Crystal, Symmetry, Case, experiment, Method, Result
Sc4InAl2N7, R3m, -, -, r²SCAN, lowest optical phonon at the zone centre (negative if imaginary) 86.04 cm⁻¹; mean lattice thermal conductivity at 300 K 10.42 W/(m K); lattice thermal conductivity across the c axis at 300 K 11.20 W/(m K); lattice thermal conductivity along the c axis at 300 K 8.866 W/(m K); mean lattice thermal conductivity at 300 K with a single isotope of each element 10.43 W/(m K)
molybdenum monoarsenide (MoAs), P-6m2, using the MoP cell parameters, -, r²SCAN, lowest optical phonon at the zone centre (negative if imaginary) 339.4 cm⁻¹
zincblende gallium mononitride, -, (110)-plane biaxial strain: +2%, unstrained GaN (F-43m): band gap 3.28 eV, LAK, computed smallest direct gap 1.991 eV
ordered Mg0.5Hg0.5S, Cm, -, -, HSE, volume 22.2 Å³ per atom
LaZrTaO6, P-31c, -, -, MACE-MPA-0 (machine-learned potential), shear modulus (Hill average) 54.84 GPa; Young's modulus (Hill average) 144.8 GPa; elastic constant C11 251.7 GPa; elastic constant C12 126.1 GPa; elastic constant C13 88.08 GPa; elastic constant C33 154.8 GPa
LiY4Zn2Al, R-3m, -, -, HISS, density of states within about 0.2 eV of the Fermi level 0.657 states/eV per atom
SrLaIr2P2, P-3m1, -, -, HSE, elastic constant C33 137.7 GPa; elastic constant C44 36.24 GPa; Poisson's ratio (Hill average) 0.341; longitudinal speed of sound in a polycrystal 4.390 km/s; transverse speed of sound in a polycrystal 2.156 km/s; elastic Debye temperature 260.8 K
In2Ga2Al3N7, R3m, -, -, PBE0-1/3+SOC, computed smallest direct gap 3.034 eV